First-principles data

CsCdInTe<sub>3</sub> (C2/c, no. 15)
functional: optB86b-vdW
volume: 40.3 A^3/atom
measured: volume = 39.58 Å³/atom (293 K, diffraction)

NbF5 (C2/m)
functional: HSEsol
remark: it relaxed far from the starting structure
volume: 17.4 A^3/atom
measured: volume = 14.72 Å³/atom (diffraction)

B2 LaMg (Pm-3m, no. 221)
functional: PBE0
volume: 31.5 A^3/atom
measured: volume = 31.17 Å³/atom (diffraction)

Ba2V2Te2O11 (P21/m)
functional: vdW-DF2
volume: 17.5 A^3/atom
measured: volume = 16.18 Å³/atom (293 K, diffraction)

pyrite-type RuS2 (Pa-3)
functional: GGA-PBEsol
volume: 14.5 A^3/atom
measured: volume = 14.72 Å³/atom (diffraction)

trirutile MgTa<sub>2</sub>O<sub>6</sub>
functional: r2SCAN0
volume: 11.2 A^3/atom
measured: volume = 11.38 Å³/atom (diffraction)

orpiment (As<sub>2</sub>S<sub>3</sub>) (P2<sub>1</sub>/c, no. 14)
functional: MACE-MPA-0 (a learned potential that was trained on PBE), at its own relaxed structure and not DFT's
volume: 28.0 A^3/atom
measured: volume = 23.14 Å³/atom (diffraction)

α-GeSe (Pnma, no. 62)
functional: r²SCAN
volume: 24.8 A^3/atom
measured: volume = 22.57 Å³/atom (diffraction)

BaNiF<sub>4</sub> (Cmc2<sub>1</sub>, no. 36)
functional: r²SCAN
volume: 14.5 A^3/atom
measured: volume = 14.59 Å³/atom (296 K, diffraction)

galena (PbS) (Fm-3m, no. 225)
functional: LAK
volume: 28.4 A^3/atom
measured: volume = 25.86 Å³/atom (120 K, diffraction)

NASICON-type RbTi<sub>2</sub>(PO<sub>4</sub>)<sub>3</sub>
functional: LDA
volume: 12.9 A^3/atom
measured: volume = 12.97 Å³/atom (295 K, diffraction)

Cu<sub>2</sub>ZnSiS<sub>4</sub> (Pmn2<sub>1</sub>, no. 31)
functional: LAK
volume: 18.7 A^3/atom
measured: volume = 18.26 Å³/atom (296 K, diffraction)

CsPbI<sub>2</sub>Br (Pnma, no. 62)
functional: vdW-DF2
volume: 49.1 A^3/atom
measured: CsPbI2Br (P21/m): volume = 48.16 Å³/atom (295 K, diffraction)

KEuGeS4 (P21)
functional: GGA-PBE
volume: 27.3 A^3/atom
measured: volume = 25.33 Å³/atom (167 K, diffraction)

ReCl<sub>3</sub> (R-3m, no. 166)
functional: vdW-DF-cx
volume: 26.0 A^3/atom
measured: volume = 26.13 Å³/atom (diffraction)

Ag7AsS6 (P213)
functional: BLYP
remark: it relaxed far from the starting structure
volume: 29.3 A^3/atom
measured: volume = 20.52 Å³/atom (diffraction)

LaRh (Cmcm, no. 63)
functional: HSE06+D3
volume: 21.9 A^3/atom

Ca2InNbO6 (P21/c)
functional: PBE+D3
volume: 12.6 A^3/atom
measured: volume = 12.52 Å³/atom (diffraction)

Gd<sub>4</sub>GaSbS<sub>9</sub> (Aea2, no. 41)
functional: optB88-vdW
volume: 22.5 A^3/atom
measured: volume = 22.16 Å³/atom (293 K, diffraction)

tetrahedrite Cu<sub>12</sub>Sb<sub>4</sub>S<sub>13</sub>
functional: GGA-PBEsol
volume: 18.2 A^3/atom
measured: volume = 19.00 Å³/atom (295 K, diffraction)

Ca<sub>3</sub>Al<sub>2</sub>Si<sub>3</sub>O<sub>12</sub> garnet
functional: r2SCANh
volume: 10.3 A^3/atom
measured: volume = 10.40 Å³/atom (298 K, diffraction)

KVO<sub>3</sub> (Pbcm, no. 57)
functional: B3LYP
volume: 16.8 A^3/atom
measured: volume = 15.87 Å³/atom (diffraction)

Rb<sub>2</sub>CuVS<sub>4</sub> (Fddd, no. 70)
functional: vdW-DF2
volume: 28.5 A^3/atom
measured: volume = 26.55 Å³/atom (293 K, diffraction)

beta-GaN
functional: PBE0
volume: 11.4 A^3/atom
measured: GaN (P63mc): volume = 11.52 Å³/atom (diffraction)

ScAlO<sub>3</sub> perovskite (Pnma, no. 62)
functional: rVV10
volume: 9.6 A^3/atom
measured: volume = 9.30 Å³/atom (283 K, diffraction)

Cs<sub>2</sub>Hg<sub>6</sub>S<sub>7</sub> (P4<sub>2</sub>nm, no. 102)
functional: r2SCAN-L
volume: 28.4 A^3/atom
measured: volume = 27.62 Å³/atom (215 K, diffraction)

LaAu (Pnma, no. 62)
functional: optB88-vdW
volume: 27.6 A^3/atom

Fe<sub>3</sub>Al<sub>2</sub>Si<sub>4</sub> (Cmcm, no. 63)
functional: vdW-DF3-opt2
volume: 12.4 A^3/atom
measured: volume = 12.81 Å³/atom (293 K, diffraction)

ErPdBi (F-43m, no. 216)
functional: BLYP
volume: 26.3 A^3/atom

scheelite-type CaMoO4 (I41/a)
functional: RPBE
volume: 14.2 A^3/atom
measured: volume = 12.99 Å³/atom (298 K, diffraction)

NiWO<sub>4</sub> (P2/c, no. 13)
functional: GGA-PBEsol
volume: 10.3 A^3/atom
measured: volume = 10.65 Å³/atom (diffraction)

eta-TiNi3 (P63/mmc)
functional: MS2
volume: 11.3 A^3/atom
measured: volume = 11.67 Å³/atom (diffraction)